Computed values

compound & symmetry & observed & method & result \\
\hline
CaVO$_3$ & C2/c, no. 15 & - & DFT-HSE06 & calculated minimum direct band gap 1.56 eV \\
MgTa2N4 & Cmcm & - & DFT-r2SCAN & shear modulus of elasticity 93.4 GPa; Young's modulus E 245 GPa; ν 0.31; calculated density 9.45 g/cm³; hydrostatic bulk modulus 216 GPa; universal anisotropy index (5G_V/G$_R$ + K$_V$/K$_R$ − 6) 3.0 \\
NaPbPdO$_4$ & C2/c, no. 15 & - & r²SCAN shifted to the HSE06 gap & refractive index for 589 nm light polarised at an angle of 32° to the a-axis 2.48; refractive index along the b axis at 589 nm 2.58; n (λ = 589 nm, E at 11° to c) 3.40 \\
LiTl$_2$GaF$_6$ & Fm$\bar{3}$m, no. 225 & - & DFT-HSE06 & calculated bandgap 5.36 eV \\
SrCuVTe$_3$ & P2$_1$/m, no. 11 & - & r²SCAN+rVV10 & magnitude of the spin contribution to the vanadium magnetic moment in the presence of SOC 2.27 Bohr magnetons; total spin magnetic moment with spin-orbit coupling 2.16 μB per formula unit \\
ZnInP & R$\bar{3}$m, no. 166 & - & DFT-r2SCAN & shortest Zn–P bond length 2.42 Å; shortest In–P bond length 2.92 Å \\
Ti$_4$SiPN$_2$ & P$\bar{6}$m2, no. 187 & - & DFT-r2SCAN & 3d-projected local density of states at the Fermi level per eV per titanium atom 0.55; 3p-projected local density of states at the Fermi level per eV per silicon atom 0.24; 3p-projected local density of states at the Fermi level per eV per phosphorus atom 0.067; 2p-projected local density of states at the Fermi level per eV per nitrogen atom 0.054 \\
TiFe$_2$Zn & P4/mmm, no. 123 & - & DFT-r2SCAN & Re ε$_r$ at 633 nm wavelength 0.16; imaginary relative permittivity (2nk) at 633 nm 25 \\
SrIr$_2$Ga$_2$ & P4/nmm, no. 129 & - & DFT-r2SCAN & R at λ = 450 nm 56 %; R at λ = 550 nm 59 %; R at λ = 633 nm 58 %; R at λ = 650 nm 58 % \\
Al$_2$SiO$_5$ & Pm, no. 6 & Al2SiO5 (Pnma): band gap = 9.1 eV (single crystal, XPS valence edge plus core-level electron energy loss onset) & DFT-r2SCAN & calculated minimum direct band gap 5.08 eV \\
FrAuSiS$_3$ & C2/m, no. 12 & - & r²SCAN+rVV10 & calculated minimum direct band gap 2.61 eV; calculated E$_g$^SOC 2.22 eV; calculated lowest direct energy gap with spin–orbit effects 2.50 eV \\
Ba$_3$Sn$_2$VO$_9$ & C2/m, no. 12 & - & r²SCAN+U shifted to the HSE06 gap & long-wavelength refractive index 2.06; high-frequency dielectric constant 4.24; refractive index n (λ = 589 nm) 2.11; optical birefringence (λ → ∞) 0.072; optical birefringence at 589 nm 0.085; Abbe number 28 \\